HfCo$_{2}$ [Fd-3m] by PBEsol -> mean atomic volume 12.9 A^3/atom [measured: volume 13.68 Å³/atom (diffraction)]
CdHg$_{2}$Te$_{3}$ [P3m1] by Stillinger-Weber (force field) -> mean atomic volume 33.8 A^3/atom
ordered In$_{0.5}$Ga$_{0.5}$P [Cm] by PBE -> mean atomic volume 23.6 A^3/atom
In$_{4}$AlN$_{2}$Sb$_{3}$ [R3m] by PBE -> mean atomic volume 26.3 A^3/atom
Sc2GaAlN4 [P4/mmm] by PBEsol -> mean atomic volume 10.2 A^3/atom
RuCoSn$_{2}$ [P2$_{1}$], -0.5% biaxial strain parallel to (010) by SevenNet-0 (machine-learned potential) -> mean atomic volume 16.9 A^3/atom
Cu$_{5}$NiSn$_{2}$ [Amm2], -2% biaxial strain parallel to (010) by LDA -> mean atomic volume 13.0 A^3/atom
ordered In$_{0.5}$Al$_{0.5}$P [R3m], under uniaxial strain of -2.4% in the [11-20] direction by LDA -> mean atomic volume 22.1 A^3/atom
Ti$_{3}$N$_{2}$O$_{3}$ [Cmcm] by PBEsol -> mean atomic volume 11.3 A^3/atom
wurtzite CdTe [P6$_{3}$mc] by PBEsol -> mean atomic volume 34.2 A^3/atom [measured: CdTe (F-43m): volume 34.01 Å³/atom (diffraction)]
SrLi2Ga [R-3m] by PBE -> mean atomic volume 24.5 A^3/atom
ordered Ba$_{0.5}$Ca$_{0.5}$ZrO$_{3}$ [Amm2] by PBE -> mean atomic volume 14.7 A^3/atom
Cd3Sb2 [Pn-3m] by PBE -> mean atomic volume 32.3 A^3/atom
ZrTaSiGe [Pmmm] by PBE -> mean atomic volume 17.6 A^3/atom
cubic SrVO$_{3}$ [Pm-3m], +1.2% biaxial strain parallel to (110) by PBEsol -> mean atomic volume 11.3 A^3/atom [measured: unstrained SrVO3 (Pm-3m): volume 11.35 Å³/atom (diffraction)]
CoNi3Si8 [C2/m] by PBE -> mean atomic volume 13.3 A^3/atom
Co4HfZrSi4 [C2/m] by PBEsol -> mean atomic volume 13.1 A^3/atom
Ge3Si [P-6m2], +1% uniaxial strain along [0001] by LDA -> mean atomic volume 21.3 A^3/atom
Cr$_{10}$FeSb$_{6}$ [P-31m] by PBE -> mean atomic volume 17.4 A^3/atom
Ti$_{3}$AlC$_{2}$ [P6$_{3}$/mmc] by PBE -> mean atomic volume 12.8 A^3/atom
pyrite-type SnO$_{2}$ [Pa-3] by PBEsol -> mean atomic volume 11.2 A^3/atom [measured: SnO2 (P42/mnm): volume 11.92 Å³/atom (diffraction)]
ordered W$_{0.2}$Mo$_{0.8}$As$_{0.6}$P$_{0.4}$ [Cm], -1% biaxial strain parallel to (010) by PBE -> mean atomic volume 15.5 A^3/atom
ordered Hf$_{0.5}$Ti$_{0.5}$MoO$_{4}$ [P2/m], under uniaxial strain of +1% in the [001] direction by PBEsol -> mean atomic volume 11.4 A^3/atom
CsRbSnI$_{6}$ [F-43m], under uniaxial strain of +2.25% in the [111] direction by PBEsol -> mean atomic volume 42.9 A^3/atom
marcasite-type RuAs$_{2}$ [Pnnm] by PBE -> mean atomic volume 17.2 A^3/atom [measured: volume 16.61 Å³/atom (diffraction)]
alpha-Mg$_{2}$SiO$_{4}$, external pressure of 6 GPa by PET-OMat-S (machine-learned potential) -> mean atomic volume 10.2 A^3/atom [measured: Mg2SiO4 (Pnma) at ambient pressure: volume 10.34 Å³/atom (diffraction)]
Si$_{4}$C$_{3}$Ge [R3m] by rev-vdW-DF2 -> mean atomic volume 13.5 A^3/atom
MgHgTe10 [C2/m], at 4 GPa by PET-OMAD-S (machine-learned potential) -> mean atomic volume 27.9 A^3/atom
Mo$_{3}$Al$_{5}$ [P4/mmm] by r²SCAN -> mean atomic volume 15.1 A^3/atom
Y4HfZrSi2O14 [Cm] by LDA -> mean atomic volume 13.9 A^3/atom
ordered Ba$_{0.5}$Ca$_{0.5}$HfO$_{3}$ [P4/mmm] by PBEsol -> mean atomic volume 13.9 A^3/atom
Ru3Rh [Pm-3m] by r²SCAN -> mean atomic volume 13.6 A^3/atom